Calculations on carbon dioxide (P42/mnm) (at 0.5 GPa) with LDA yield a cell volume per atom of 11.7 Å^3/atom. Measurements on CO2 (Pa-3) at ambient pressure find a volume of 14.82 Å³/atom (150 K, diffraction). With PET-MAD-S 1.6 (machine-learned potential), we obtain for Sn4Co (P4/nbm) (-0.5% biaxial strain in the (001) plane) a cell volume per atom of 22.5 Å^3/atom. With OFR2, we obtain for AgFe2Ti3 (P4/mmm) a cell volume per atom of 13.9 Å^3/atom. Calculations on ordered Si0.5Ge0.5 (P-3m1) with LDA yield a cell volume per atom of 20.9 Å^3/atom. Calculations on VSiO2 (R-3m) with HSE yield a cell volume per atom of 9.4 Å^3/atom. Calculations on BiSnGa (I4mm) (-0.5% biaxial strain in the (100) plane) with HSE yield a cell volume per atom of 25.5 Å^3/atom. With PET-OMat-S (machine-learned potential), we obtain for Zn2GdGe2 (I4/mmm) a cell volume per atom of 19.4 Å^3/atom. Calculations on magnesium oxide (R3m) with r²SCAN yield a cell volume per atom of 11.8 Å^3/atom. As measured, MgO (Fm-3m) has a volume of 9.44 Å³/atom (diffraction). With MACE-MPA-0 (machine-learned potential), we obtain for Sr4Al5La (P4/mmm) a cell volume per atom of 29.6 Å^3/atom. Calculations on Sn3NbN (Pm-3m) with MS0 yield a cell volume per atom of 19.0 Å^3/atom. Calculations on Cu2ZnPbS4 (I-42m) with r²SCAN yield a cell volume per atom of 20.6 Å^3/atom. With r2SCAN+D3(BJ), we obtain for C10H5F5Fe (P21/m) (at 1 GPa) a cell volume per atom of 9.8 Å^3/atom. Experimentally, C10H5F5Fe (P21/m) at ambient pressure has a volume of 10.81 Å³/atom (100 K, diffraction). Calculations on Fe5Co3Ni6 (Cm) with PET-OMat-S (machine-learned potential) yield a cell volume per atom of 11.1 Å^3/atom. With r2SCAN+rVV10, we obtain for SnPSe (Pnna) a cell volume per atom of 27.7 Å^3/atom. With PET-OMAD-S (machine-learned potential), we obtain for copper cadmium tin selenide (Fmm2) a cell volume per atom of 24.0 Å^3/atom. As measured, Cu2CdSnSe4 (I-42m) has a volume of 24.26 Å³/atom (diffraction). With SevenNet-0 (machine-learned potential), we obtain for Au2NaRb3Sb2 (Pm) (remark: doubtful: it relaxed to a cell whose proportions differ from the given one's by over 8%) a cell volume per atom of 36.1 Å^3/atom.